First-principles data

According to GGA-PBEsol, NaH (sodium hydride) (space group Fm-3m, #225) (-1.5% biaxial strain in the (001) plane) has a volume per atom of 13.5 Å³/atom. Measurements on unstrained NaH (Fm-3m) find a volume of 14.53 Å³/atom (diffraction).
At the GGA-PBEsol level, EuScMn4P4 (space group P2/m, #10) (+1.6% uniaxial strain along [010]) shows a volume per atom of 15.5 Å³/atom.